Simulation summary

| Formula | Space group | Method | Average volume per atom [Å³/atom] | measured |
|---|---|---|---|---|
| bismuth gold oxide Bi$_{3}$AuO$_{6}$ | #10 | r2SCAN | 15.5 | - |
| barium zinc germanide BaZnGe | #194 | r2SCAN | 27.6 | volume 27.68 Å³/atom (diffraction) |
| TbTi4N6 | Cmcm, no. 63 | PBEsol | 10.3 | - |
| EuCuGa2 | Cmcm | r2SCAN+rVV10 | 19.2 | - |
| Bi3 Br4 La1 O4 | #12 | r2SCAN+rVV10 | 21.1 | - |
| CuC$_{3}$H$_{6}$S$_{3}$I | #2 | r2SCAN+rVV10 | 14.6 | volume 15.49 Å³/atom (293 K, diffraction) |
| quadruple perovskite LaMn$_{3}$Cr$_{4}$O$_{12}$ | - | r2SCAN+U | 10.2 | - |
| rubidium bismuth oxide RbBiO$_{2}$ | #15 | r2SCAN | 21.4 | - |
| CoV16Si7O56 | R-3 | r2SCAN | 13.5 | - |
| rucklidgeite (PbBi$_{2}$Te$_{4}$) | - | r2SCAN+rVV10 | 34.6 | - |
| calcium yttrium telluride CaY$_{2}$Te$_{4}$ | #10 | r2SCAN+rVV10 | 34.2 | - |
| TiFe$_{14}$Ga intermetallic | #65 | r2SCAN | 12.0 | - |
| copper manganese oxide CuMn$_{2}$O$_{5}$ | #15 | r2SCAN+U | 9.7 | - |
| NiV2O6 | P-1 | r2SCAN+rVV10 | 10.6 | volume 10.88 Å³/atom (diffraction) |
| Ca1 Sb4 Te7 | #164 | r2SCAN | 34.1 | - |
| Tm$_{3}$Mg$_{3}$ZnGa$_{2}$ intermetallic | #189 | r2SCAN | 21.5 | - |
| ordered MoSe$_{0.5}$S$_{1.5}$ | #156 | HSE06+D3 | 17.1 | - |
| sodium aluminum arsenide Na$_{3}$AlAs$_{2}$ | #72 | r2SCAN+rVV10 | 23.6 | - |
| TaFePt$_{6}$ intermetallic | #123 | r2SCAN | 15.2 | - |
| lutetium tungsten nitride LuWN$_{3}$ | #15 | r2SCAN | 14.9 | - |
| mercury zinc molybdenum telluride Hg$_{8}$Zn$_{3}$MoTe$_{12}$ | #1 | r2SCAN+rVV10 | 32.6 | - |
| perovskite calcium titanate | #62 | r2SCAN+rVV10 | 11.1 | volume 11.17 Å³/atom (diffraction) |
| CaPdCu intermetallic | #74 | r2SCAN | 17.7 | - |
| copper aluminum selenide Cu$_{3}$AlSe$_{4}$ | #121 | r2SCAN+rVV10 | 20.7 | - |
| NaInSnO4 | Pnma | r2SCAN | 12.3 | - |
| LiLaBi$_{2}$ intermetallic | #129 | r2SCAN | 28.8 | - |
| erbium hafnium nitride Er$_{3}$HfN$_{4}$ | #65 | r2SCAN | 13.2 | - |
| TaMo intermetallic | #65 | r2SCAN+rVV10 | 16.6 | - |
| La$_{3}$Ir$_{2}$ intermetallic | #148 | PBEsol | 25.6 | - |
| sodium titanium telluride Na$_{2}$TiTe$_{3}$ | #12 | r2SCAN+rVV10 | 27.9 | - |
| HfTi3N4 | Cmmm | LDA | 9.6 | - |
| silver tantalum tungsten oxide AgTaWO$_{6}$ | #146 | r2SCAN | 12.9 | - |